- MgPb (R-3m, #166), (11-20) slab, film thickness 3.6 Å: DFT (PBEsol) density of states within about 0.2 eV of the Fermi level 0.626 states/eV per atom
- Ta$_{2}$WMo$_{2}$ (Fmmm, #69), (010) slab, film thickness 4.6 Å: DFT (r2SCAN) work function 4.61 eV
- SnCuO$_{2}$ (P4mm, #99), two-dimensional crystal, 1-layer slab: DFT-LDA cleavage energy 0.40 J/m2
- Na2BrCl (P4/mmm), (110) surface, 14.4 Å film: PBE+D3(BJ) calculated smallest direct gap 4.654 eV
- HgZnTe$_{2}$ (P3m1, #156), Cl-for-Te substitution (next to 1 Hg and 3 Zn), substituted fraction x = 1/18: DFT (PBEsol) (remark: doubtful) substitution energy 0.26 eV
- HfZrTi$_{2}$O$_{8}$ (I-4, #82), neutral vacant O site (site 2 of 2), 24-atom cell, μ$_{i}$ = μ$_{i}$(pure element): SevenNet-l3i5 (machine-learned potential) formation energy 5.48 eV
- HfTiN$_{2}$ (P-6m2, #187): SevenNet-0 (machine-learned potential) volume 10.7 Å³/atom
- wurtzite ZnTe (P63mc): DFT-LDA volume 27.1 Å³/atom; vs experiment: volume 27.59 Å³/atom (diffraction)
- Al$_{4}$Se$_{3}$S (P3m1, #156), Cd-for-Al substitution (site 2 of 4), substituted fraction x = 1/16: PBE+D3(BJ) lattice constant a 3.719 Å, lattice constant c 15.88 Å, mean distance from the doped site to its 4 nearest neighbours 2.612 Å, change in volume per atom -0.250 %
- Ta2NbVO10 (Pm): DFT (r2SCAN) (remark: doubtful) mean electron effective mass 1.88 m_e
- Ca$_{4}$ZnO$_{5}$ (I4/m, #87): GLLB-SC calculated band gap 5.45 eV
- rhombohedral elemental bismuth, (11-20) slab, film thickness 9.2 Å: DFT (PBEsol) work function 3.93 eV; vs experiment: Bi (R-3m): work function 4.4 eV (average over several experimental determinations)
- Zr3TiLi4 (I4mm): PET-OMat-S (machine-learned potential) volume 21.1 Å³/atom
- zirconium monosulfide (P4/nmm, #129): DFT-LDA formation energy -1.75 eV/atom
- tetratantalum hafnium pentacarbide (C2/m, #12), neutral vacant C site (next to 2 Hf and 4 Ta), 30-atom cell, μ$_{i}$ = μ$_{i}$(pure element): DFT (PBEsol) formation energy 0.79 eV
- δ′-Ti2N (I41/amd), (110) surface, 4.4 Å film: DFT (PBE) (remark: doubtful: it includes the strain energy of another functional's geometry) surface energy 2.72 J/m2
- CdHgS$_{2}$ (P3m1, #156): DFT (PBE) calculated band gap 0.19 eV
- NiAs-type SnCu (P6$_{3}$/mmc, #194), Au-for-Cu substitution, Au doping level: 12.5%: DFT-LDA lattice constant a 4.119 Å, lattice constant c 5.002 Å, mean distance from the doped site to its 8 nearest neighbours 2.714 Å, change in volume per atom 3.174 %
- chalcopyrite AgGaS2 (I-42d), (110) surface, 10.0 Å film: DFT (r2SCAN) ionization energy 6.21 eV
- PtNi$_{3}$Si$_{4}$ (Pm, #6), neutral vacant Ni site (site 3 of 3), 32-atom cell, μ$_{i}$ = μ$_{i}$(pure element): SevenNet-l3i5 (machine-learned potential) formation energy 1.49 eV
- ramsdellite manganese(IV) oxide: DFT (PBEsol) (remark: not the ground state) lattice constant a 8.973 Å, lattice constant b 2.852 Å, lattice constant c 4.660 Å, density 4.842 g/cm³, mean distance to the nearest neighbour 1.888 Å, shortest distance between two atoms 1.883 Å; vs experiment: a = 9.269 Å (single crystal, 295 K, single-crystal X-ray diffraction, on the paper's own axes), density 4.83 g/cm³ (ramsdellite, measured specific gravity)
- LuThAl$_{6}$ (P-6m2, #187), (11-20) slab, film thickness 9.4 Å: DFT (PBEsol) surface energy 1.48 J/m2
- Fe3CoPtNi (P3m1): r2SCAN+rVV10 density of states within about 0.4 eV of the Fermi level 0.649 states/eV per atom, spin polarisation near the Fermi level -59.53 %, largest spin moment on one atom 2.930 μB
- monoclinic ZrO2 (P21/c), (001) surface, 10.6 Å film: DFT (PBE) electron affinity 3.22 eV; vs experiment: ZrO2 (phase not stated): electron affinity 2.5 eV